{"formula": "YOs2Al2B", "sg": "P4/mmm", "xc": "r2SCAN meta-GGA", "elastic constant C33 [GPa]": 284.7, "elastic constant C44 [GPa]": 71.97, "Voigt-Reuss-Hill Poisson ratio ν_VRH": 0.246, "longitudinal sound velocity vl (polycrystalline) [km s⁻¹]": 5.818, "shear sound speed (polycrystalline) [km s⁻¹]": 3.378, "elastic Debye temperature θD [K]": 443.1}
{"formula": "Al3TiRh4", "sg": "P4/mmm", "xc": "DFT (PBEsol)", "elastic constant C33 [GPa]": 274.7, "elastic constant C44 [GPa]": 109.5, "Voigt-Reuss-Hill Poisson ratio ν_VRH": 0.350, "longitudinal sound velocity vl (polycrystalline) [km s⁻¹]": 6.084, "shear sound speed (polycrystalline) [km s⁻¹]": 2.919, "elastic Debye temperature θD [K]": 410.5}
{"formula": "MgGa2SnO6", "sg": "P-3m1", "xc": "rVV10", "elastic constant C33 [GPa]": 77.35, "elastic constant C44 [GPa]": 39.93, "Voigt-Reuss-Hill Poisson ratio ν_VRH": 0.256}
{"formula": "AgTi4", "sg": "I4/mmm", "xc": "DFT (PBEsol)", "elastic constant C33 [GPa]": 158.9, "elastic constant C44 [GPa]": 70.55, "Voigt-Reuss-Hill Poisson ratio ν_VRH": 0.330, "longitudinal sound velocity vl (polycrystalline) [km s⁻¹]": 5.461, "shear sound speed (polycrystalline) [km s⁻¹]": 2.749, "elastic Debye temperature θD [K]": 360.0}
{"formula": "VTi3C4", "sg": "I4/mmm", "xc": "HSE06 hybrid DFT", "elastic constant C33 [GPa]": 604.8, "elastic constant C44 [GPa]": 217.2, "Voigt-Reuss-Hill Poisson ratio ν_VRH": 0.195, "longitudinal sound velocity vl (polycrystalline) [km s⁻¹]": 10.64, "shear sound speed (polycrystalline) [km s⁻¹]": 6.550, "elastic Debye temperature θD [K]": 1012}
{"formula": "TaIrCo", "sg": "P6_3/mmc", "xc": "HSE06 hybrid DFT", "elastic constant C33 [GPa]": 575.3, "elastic constant C44 [GPa]": 128.8, "Voigt-Reuss-Hill Poisson ratio ν_VRH": 0.292, "longitudinal sound velocity vl (polycrystalline) [km s⁻¹]": 5.410, "shear sound speed (polycrystalline) [km s⁻¹]": 2.931, "elastic Debye temperature θD [K]": 407.6}
{"formula": "CaSnTe2", "sg": "P4/mmm", "xc": "DFT (PBEsol)", "elastic constant C33 [GPa]": 115.1, "elastic constant C44 [GPa]": 12.67, "Voigt-Reuss-Hill Poisson ratio ν_VRH": 0.265, "longitudinal sound velocity vl (polycrystalline) [km s⁻¹]": 3.749, "shear sound speed (polycrystalline) [km s⁻¹]": 2.119, "elastic Debye temperature θD [K]": 222.6}
{"formula": "SrLuSb", "sg": "I4/mmm", "xc": "DFT (PBEsol)", "elastic constant C33 [GPa]": 92.05, "elastic constant C44 [GPa]": 22.77, "Voigt-Reuss-Hill Poisson ratio ν_VRH": 0.257, "longitudinal sound velocity vl (polycrystalline) [km s⁻¹]": 3.409, "shear sound speed (polycrystalline) [km s⁻¹]": 1.949, "elastic Debye temperature θD [K]": 205.7}
{"formula": "RbLuSe2", "sg": "R-3m", "xc": "DFT (PBEsol)", "elastic constant C33 [GPa]": 75.26, "elastic constant C44 [GPa]": 26.40, "Voigt-Reuss-Hill Poisson ratio ν_VRH": 0.240, "longitudinal sound velocity vl (polycrystalline) [km s⁻¹]": 3.508, "shear sound speed (polycrystalline) [km s⁻¹]": 2.053, "elastic Debye temperature θD [K]": 221.7}
{"formula": "CuGaSe2", "sg": "P4_2/m", "xc": "DFT (PBEsol)", "elastic constant C33 [GPa]": 46.26, "elastic constant C44 [GPa]": 0.88, "Voigt-Reuss-Hill Poisson ratio ν_VRH": 0.326, "longitudinal sound velocity vl (polycrystalline) [km s⁻¹]": 1.861, "shear sound speed (polycrystalline) [km s⁻¹]": 0.945, "elastic Debye temperature θD [K]": 106.3, "expt.": "CuGaSe2 (chalcopyrite, I-42d): Debye temperature 275 K"}
{"formula": "Ga2Al2AsSb3", "sg": "P3m1", "xc": "DFT-LDA", "elastic constant C33 [GPa]": 128.9, "elastic constant C44 [GPa]": 27.09, "Voigt-Reuss-Hill Poisson ratio ν_VRH": 0.262, "empirically predicted hardness HV [GPa]": 5.014, "longitudinal sound velocity vl (polycrystalline) [km s⁻¹]": 4.572, "shear sound speed (polycrystalline) [km s⁻¹]": 2.596}
{"formula": "CdGeTeO6", "sg": "P312", "xc": "DFT (PBEsol)", "elastic constant C33 [GPa]": 145.4, "elastic constant C44 [GPa]": 37.51, "Voigt-Reuss-Hill Poisson ratio ν_VRH": 0.315, "longitudinal sound velocity vl (polycrystalline) [km s⁻¹]": 5.692, "shear sound speed (polycrystalline) [km s⁻¹]": 2.961, "elastic Debye temperature θD [K]": 431.0}
{"formula": "MnFe2Pd", "sg": "I4/mmm", "xc": "r2SCAN meta-GGA", "remark": "not the ground state", "elastic constant C33 [GPa]": 191.6, "elastic constant C44 [GPa]": 73.80, "maximum atom-resolved spin moment [μB]": 3.832}
{"formula": "TaNbAg", "sg": "P4/nmm", "xc": "DFT (PBEsol)", "elastic constant C33 [GPa]": 251.7, "elastic constant C44 [GPa]": 46.40, "direction-averaged Drude plasma frequency [eV]": 4.866, "in-plane Drude plasma frequency [eV]": 4.942, "unscreened plasma frequency along c [eV]": 4.710, "directionally averaged resistivity–mean free path product [10⁻¹⁶ Ω m²]": 10.95}
{"formula": "PtSO4", "sg": "I-4", "xc": "DFT (PBEsol)", "elastic constant C33 [GPa]": 65.08, "elastic constant C44 [GPa]": 23.72, "Voigt-Reuss-Hill Poisson ratio ν_VRH": 0.215, "longitudinal sound velocity vl (polycrystalline) [km s⁻¹]": 4.336, "shear sound speed (polycrystalline) [km s⁻¹]": 2.612, "elastic Debye temperature θD [K]": 373.4}
{"formula": "LiHgSBr", "sg": "P3m1", "xc": "DFT-LDA", "elastic constant C33 [GPa]": 44.04, "elastic constant C44 [GPa]": 4.47, "Voigt-Reuss-Hill Poisson ratio ν_VRH": 0.409, "longitudinal sound velocity vl (polycrystalline) [km s⁻¹]": 3.070, "shear sound speed (polycrystalline) [km s⁻¹]": 1.202, "elastic Debye temperature θD [K]": 140.0}
{"formula": "SrZnO2", "sg": "P3_121", "xc": "HSE06 hybrid DFT", "elastic constant C33 [GPa]": 136.3, "elastic constant C44 [GPa]": 35.47, "maximum phonon frequency at Γ (simulation cell) [1/cm]": 638.2, "Voigt-Reuss-Hill Poisson ratio ν_VRH": 0.346, "longitudinal sound velocity vl (polycrystalline) [km s⁻¹]": 5.384, "shear sound speed (polycrystalline) [km s⁻¹]": 2.611}
{"formula": "KCaAs", "sg": "P4/nmm", "xc": "DFT (PBEsol)", "elastic constant C33 [GPa]": 38.73, "elastic constant C44 [GPa]": 6.21, "Voigt-Reuss-Hill Poisson ratio ν_VRH": 0.298, "longitudinal sound velocity vl (polycrystalline) [km s⁻¹]": 3.816, "shear sound speed (polycrystalline) [km s⁻¹]": 2.046, "elastic Debye temperature θD [K]": 213.0}
{"formula": "Ca2PdIn", "sg": "P4/mmm", "xc": "DFT (PBEsol)", "elastic constant C33 [GPa]": 53.02, "elastic constant C44 [GPa]": 29.97, "direction-averaged Drude plasma frequency [eV]": 5.804, "in-plane Drude plasma frequency [eV]": 5.600, "unscreened plasma frequency along c [eV]": 6.192, "directionally averaged resistivity–mean free path product [10⁻¹⁶ Ω m²]": 12.11}
{"formula": "YNi2In4", "sg": "I4/mmm", "xc": "DFT (PBEsol)", "elastic constant C33 [GPa]": 157.6, "elastic constant C44 [GPa]": 17.85, "Voigt-Reuss-Hill Poisson ratio ν_VRH": 0.388, "longitudinal sound velocity vl (polycrystalline) [km s⁻¹]": 3.800, "shear sound speed (polycrystalline) [km s⁻¹]": 1.624, "elastic Debye temperature θD [K]": 204.7}
{"formula": "SrPt2Cd3", "sg": "P6/mmm", "xc": "DFT (PBEsol)", "elastic constant C33 [GPa]": 188.8, "elastic constant C44 [GPa]": 42.38, "direction-averaged Drude plasma frequency [eV]": 6.139, "in-plane Drude plasma frequency [eV]": 5.133, "unscreened plasma frequency along c [eV]": 7.771, "directionally averaged resistivity–mean free path product [10⁻¹⁶ Ω m²]": 12.02}
{"formula": "LiLuSi2O6", "sg": "R-3", "xc": "DFT (PBEsol)", "elastic constant C33 [GPa]": 362.4, "elastic constant C44 [GPa]": 62.67, "maximum phonon frequency at Γ (simulation cell) [1/cm]": 791.8, "Voigt-Reuss-Hill Poisson ratio ν_VRH": 0.239, "longitudinal sound velocity vl (polycrystalline) [km s⁻¹]": 7.171, "shear sound speed (polycrystalline) [km s⁻¹]": 4.201}
{"formula": "SrPd2As2", "sg": "I4/mmm", "xc": "r2SCAN meta-GGA", "elastic constant C33 [GPa]": 135.2, "elastic constant C44 [GPa]": 43.88, "Voigt-Reuss-Hill Poisson ratio ν_VRH": 0.315, "longitudinal sound velocity vl (polycrystalline) [km s⁻¹]": 4.311, "shear sound speed (polycrystalline) [km s⁻¹]": 2.240, "elastic Debye temperature θD [K]": 275.3, "expt.": "Debye temperature 298 K (ThCr2Si2-type, collapsed tetragonal, single crystal, calorimetric, low-temperature heat capacity)"}
{"formula": "CuPt-ordered GaAlAs2", "xc": "DFT (PBEsol)", "elastic constant C33 [GPa]": 144.2, "elastic constant C44 [GPa]": 32.84, "Voigt-Reuss-Hill Poisson ratio ν_VRH": 0.256, "empirically predicted hardness HV [GPa]": 5.750, "longitudinal sound velocity vl (polycrystalline) [km s⁻¹]": 5.141, "shear sound speed (polycrystalline) [km s⁻¹]": 2.946}
{"formula": "Hf3TiAl2C2", "sg": "P3m1", "xc": "DFT (PBEsol)", "elastic constant C33 [GPa]": 267.3, "elastic constant C44 [GPa]": 108.7, "Voigt-Reuss-Hill Poisson ratio ν_VRH": 0.188, "longitudinal sound velocity vl (polycrystalline) [km s⁻¹]": 5.769, "shear sound speed (polycrystalline) [km s⁻¹]": 3.575, "elastic Debye temperature θD [K]": 469.2}
{"formula": "Ag5Y", "sg": "P4/mmm", "xc": "DFT (PBEsol)", "elastic constant C33 [GPa]": 122.8, "elastic constant C44 [GPa]": 43.68, "direction-averaged Drude plasma frequency [eV]": 5.661, "in-plane Drude plasma frequency [eV]": 5.341, "unscreened plasma frequency along c [eV]": 6.251, "directionally averaged resistivity–mean free path product [10⁻¹⁶ Ω m²]": 12.55}
{"formula": "Ba2CuO2F2", "sg": "I4/mmm", "xc": "DFT (PBEsol)", "elastic constant C33 [GPa]": 138.4, "elastic constant C44 [GPa]": 25.43, "Voigt-Reuss-Hill Poisson ratio ν_VRH": 0.311, "longitudinal sound velocity vl (polycrystalline) [km s⁻¹]": 4.758, "shear sound speed (polycrystalline) [km s⁻¹]": 2.490, "elastic Debye temperature θD [K]": 331.9}
{"formula": "Zr2Ge", "sg": "I4/mcm", "xc": "HISS+SOC", "elastic constant C33 [GPa]": 272.1, "elastic constant C44 [GPa]": 119.6, "Voigt-Reuss-Hill Poisson ratio ν_VRH": 0.194, "longitudinal sound velocity vl (polycrystalline) [km s⁻¹]": 6.230, "shear sound speed (polycrystalline) [km s⁻¹]": 3.839, "elastic Debye temperature θD [K]": 465.9}
{"formula": "IrInO4", "sg": "I4_1md", "xc": "HSE06 hybrid DFT", "elastic constant C33 [GPa]": 406.0, "elastic constant C44 [GPa]": 82.54, "Voigt-Reuss-Hill Poisson ratio ν_VRH": 0.351, "longitudinal sound velocity vl (polycrystalline) [km s⁻¹]": 5.965, "shear sound speed (polycrystalline) [km s⁻¹]": 2.860, "elastic Debye temperature θD [K]": 422.6}
{"formula": "CGe2Si2", "sg": "R3m", "xc": "DFT (PBEsol)", "elastic constant C33 [GPa]": 245.8, "elastic constant C44 [GPa]": 48.06, "Voigt-Reuss-Hill Poisson ratio ν_VRH": 0.283, "empirically predicted hardness HV [GPa]": 6.918, "longitudinal sound velocity vl (polycrystalline) [km s⁻¹]": 5.968, "shear sound speed (polycrystalline) [km s⁻¹]": 3.281}
{"formula": "AgGa5Te8", "sg": "P-42m", "xc": "DFT (PBEsol)", "elastic constant C33 [GPa]": 44.18, "elastic constant C44 [GPa]": 19.06, "Voigt-Reuss-Hill Poisson ratio ν_VRH": 0.281, "longitudinal sound velocity vl (polycrystalline) [km s⁻¹]": 3.108, "shear sound speed (polycrystalline) [km s⁻¹]": 1.714, "elastic Debye temperature θD [K]": 182.8}
{"formula": "CsGaCdBr6", "sg": "P312", "xc": "DFT (PBEsol)", "elastic constant C33 [GPa]": 17.12, "elastic constant C44 [GPa]": 5.24, "Voigt-Reuss-Hill Poisson ratio ν_VRH": 0.338, "longitudinal sound velocity vl (polycrystalline) [km s⁻¹]": 2.347, "shear sound speed (polycrystalline) [km s⁻¹]": 1.162, "elastic Debye temperature θD [K]": 117.0}